First-principles data

A (110) slab of zinc-blende AsGa in F-43m (4.1 Å thin film) was studied in PBE, where its electron affinity (EA) equals 3.7 eV. In the lab, it shows an electron affinity of 4.07 eV (single crystal, (110) face, photoelectric threshold minus gap).

ε-NTi2 in P4_2/mnm was studied in PBEsol (remark: doubtful: it includes the strain energy of another functional's geometry), where its formation energy equals -1.6 eV/atom. In the lab, it shows a formation enthalpy of -397.4 kJ/mol, or -1.373 eV/atom (handbook value quoted as experimental).

A (11-20) slab of hexagonal WP (tungsten phosphide) in P-6m2 (6.4 Å thin film) was studied in PBEsol, where its work function equals 4.7 eV.

SiGe in C2/c was studied in HSE06@PBE, where its theoretical E_g^dir equals 1.207 eV.

Within PBE, a (100) slab of orthorhombic WCrSi4 (tungsten chromium silicide) in Cmmm (6.6 Å thin film) (remark: doubtful) is found to have a theoretical band gap of 0.0 eV.

L12-ordered Fe3Pt was studied in PBEsol, where its length of lattice vector a equals 3.672 Å, its ρ equals 12.16 g cm⁻³, its avg. NN distance r_NN equals 2.597 Å and its minimum interatomic distance equals 2.597 Å. Experiment gives it a = 3.73 Å (L1_2, ordered, below 850 C).

Within PBE, v_In^{×} in a sheet of ordered In0.5Ga0.5Se (simulation box of 32 atoms) is found to have a net spin magnetisation per cell of 1 Bohr magnetons and a maximum atom-resolved spin moment of 0.142 Bohr magnetons.

A free-standing 2D crystal of monoclinic SSeW in Cm (1 monolayer) was studied in PBE+D3(BJ) (remark: doubtful), where its VBM depth below vacuum equals 5.7 eV.

Within rev-vdW-DF2, Br substituting for S (next to 3 Sb) in SbNbS4 in P-6m2 (1 in 16) (remark: doubtful) is found to have a density of electronic states g(E) within roughly 0.4 eV on either side of the Fermi level of 0.544 states/eV per atom.

Within PBEsol, a (11-20) slab of monoclinic ordered In0.6Ga0.4As in Cm (6.3 Å thin film) is found to have a surface energy of 0.6 J/m^2.

A (110) surface slab of AlAs (aluminum arsenide) (~12 Å thick, outermost As replaced by N) was studied in r2SCAN, where its VBM depth below vacuum equals 4.7 eV.

Within LDA, a (110) slab of cubic ZnO (zinc oxide) in F-43m (6.4 Å thin film) is found to have a VBM depth below vacuum of 6.3 eV. When ZnO (P63mc) is measured, the ionisation energy is 8 eV (approximate).

Within PBE+D3, a (11-20) slab of rhombohedral ordered In0.6Ga0.4P0.6As0.4 in R3m (8.2 Å thin film) (remark: doubtful: it includes the strain energy of another functional's geometry) is found to have a surface energy of 0.7 J/m^2.

O_S in trigonal TaInS2 (tantalum indium sulfide) in P3m1 (1 out of 18) was studied in PBE (remark: doubtful: it includes the strain energy of another functional's geometry), where its substitution energy E_sub equals -1.6 eV.

Within PBE, In2Te2S in Cm is found to have a formation energy of -0.4 eV/atom.

black orthorhombic CsI3Pb was studied in PBE, where its length of lattice vector a equals 10.84 Å, its length of lattice vector b equals 4.883 Å, its unit cell dimension c equals 18.15 Å, its ρ equals 4.983 g cm⁻³, its avg. NN distance r_NN equals 3.363 Å and its minimum interatomic distance equals 3.127 Å. Experiment gives it a = 10.434, b = 4.79, c = 17.761 Å (293 K, diffraction, on the paper's own axes).

monoclinic ordered SnGe2PbSe0.5S3.5 in Cm was studied in GLLB-SC, where its hole eff. mass (directional harmonic avg.) equals 0.788 m0.

Within r2SCAN, B_i^{×} in trigonal HfZrTiN3 (hafnium zirconium titanium nitride) in P3m1 (simulation box of 24 atoms) is found to have a density of electronic states g(E) within roughly 0.4 eV on either side of the Fermi level of 0.336 states/eV per atom.

Within rSCAN, tetragonal ordered In0.5Ga0.5Bi in P4_2/nmc (remark: doubtful) is found to have a density of electronic states g(E) within roughly 0.2 eV on either side of the Fermi level of 0.255 states/eV per atom.

Within rev-vdW-DF2, a (110) slab of L10 PdPt (9.7 Å thin film) is found to have a work function of 5.6 eV.

Within PBEsol, a (010) surface slab of CdHgZnTe3 (cadmium mercury zinc telluride) (thickness ≈ 9 Å, indexed as {100} in the underlying tetragonal cell) is found to have a theoretical band gap of 1.1 eV.

In substituting for Mg in Mg3ZnO4 in Pm-3m (1 in 12) was studied in B3LYP (remark: doubtful: the moment doesn't fit the electron count, so bands are partly filled on this k-mesh), where its theoretical widest band gap in the vicinity of the Fermi level equals 3.071 eV, its theoretical HOMO-LUMO energy gap ΔE_HL equals 0.000 eV, its net spin magnetisation per cell equals 0.750 Bohr magnetons and its maximum atom-resolved spin moment equals 0.090 Bohr magnetons.

monoclinic Au4O3S3 in C2 was studied in LDA, where its compression modulus equals 82 GPa.

Within MACE-MPA-0 (machine-learned potential), Co_Pd in cubic PdSe2 (1 out of 8) is found to have a substitution energy E_sub of 0.2 eV.